First-principles data

At the PET-OMAD-S (machine-learned potential) level, MgCdSeTe in R3m, #160 shows a Voigt–Reuss–Hill shear modulus of 12.39 GPa, an aggregate Young's modulus Y (VRH) of 33.76 GPa, an elastic constant C11 of 62.73 GPa, an elastic constant C12 of 34.05 GPa, an elastic constant C13 of 28.15 GPa and an elastic constant C33 of 62.86 GPa.
According to MS2, InBN2 in P-4m2, #115 (ε_[001] = -1.5%, uniaxial) has a calculated energy gap of 0.97 eV.
At the GGA-PBEsol level, SrMg4Sc in F-43m shows a bulk modulus K of 36 GPa.
According to HSE, BeCu2GeS4 in I-42m has an E_f of -0.60 eV per atom.
At the SCAN+rVV10 level, ZrFe4Au in F-43m, #216 shows a DOS within ~0.2 eV of E_F of 0.458 states/eV per atom, a spin polarization around the Fermi energy of -24.38 % and a maximum local spin moment of 2.541 Bohr magnetons.
At the GGA-PBEsol level, KAlS2 in I-42d (remark: without LO-TO splitting) shows a highest optical phonon frequency at Γ of 449 cm-1.
According to HSE12s+SOC, La3FeBi in R3m, #160 (-1% (0001) biaxial strain) has a calculated energy gap of 0.00 eV.
According to Stillinger-Weber (force field), CdS in P63mc, #186 (at a pressure of 1.5 GPa) has a volume per atom of 24.2 Å3/atom. Experimentally, CdS (F-43m) at ambient pressure has a volume of 24.81 Å³/atom (diffraction).
According to LDA, Ba4ZnCdAs4 in Cm, #8 (remark: doubtful: it includes the strain energy of another functional's geometry) has an E_f of -0.96 eV per atom.
According to B3LYP, SrPbTe2 in R-3m, #166 has a calculated minimum vertical band gap of 2.593 eV.
According to HSE, Zr3Co2In3 in P-62m, #189 has a calculated energy gap of 0.00 eV.
According to r²SCAN, Au2Ni4In2BC in I4/mmm, #139 has an E_f of 0.16 eV per atom.